First-principles data

europium(II) tungstate [I41/a] was studied in HSEsol, where its static dielectric constant equals 9.5. In the lab, it shows a static permittivity of 7.3 (scheelite type, at 450 kHz).
Within vdW-DF3-opt2, modified-fluorite ruthenium oxide is found to have a bulk modulus of 299 GPa. In the lab, RuO2 (Pa-3) shows a bulk modulus of 399 GPa (cubic Pa-3).
MAX-phase Ti2AlN was studied in r2SCAN+D4, where its formation energy equals -1.33 eV/atom.
Within PET-OMATPES (a learned potential that was trained on r2SCAN), at its own relaxed structure and not DFT's, fluorite-type yttrium dihydride is found to have a formation energy of -0.81 eV/atom. Measurements on it find a formation enthalpy of -228 kJ/mol.
NaCrSi2O6 pyroxene was studied in optB86b-vdW, where its isotropic shear modulus equals 72.6 GPa, its isotropic Young's modulus equals 182 GPa, its isotropic Poisson's ratio equals 0.252, its elastic constant C11 equals 224 GPa, its elastic constant C12 equals 89.3 GPa and its elastic constant C13 equals 58.4 GPa.
Within rVV10, beta-gallium(II) sulfide is found to have a formation energy of -0.67 eV/atom. In the lab, GaS (P63/mmc) shows a formation enthalpy of -50 kcal/mol (298 K).
hübnerite (manganese(II) tungstate) was studied in PBE, where its volume equals 11.7 Å³/atom. As measured, it has a volume of 11.58 Å³/atom (diffraction).
sinoite (disilicon dinitride oxide) was studied in revTPSS, where its bulk modulus equals 127 GPa.
β-germanium(IV) sulfide was studied in vdW-DF2, where its volume equals 28.6 Å³/atom. Experimentally, it has a volume of 25.78 Å³/atom (diffraction).
Within r2SCAN, Heusler Co2FeGe [Fm-3m] is found to have a formation energy of -0.20 eV/atom. In the lab, it shows a formation enthalpy of -46.39 kJ/mol (powder, 298 K, high-temperature direct synthesis calorimetry).
Within r2SCAN, Ba2SmInTe5 [Cmc21] (remark: 4f levels left out) is found to have a calculated band gap of 1.04 eV.
zinc-blende AlAs [F-43m] was studied in r2SCANh, where its electronic permittivity equals 7.89. Experiment gives it an electronic permittivity of 8.16 (sphalerite, extrapolated to high frequency).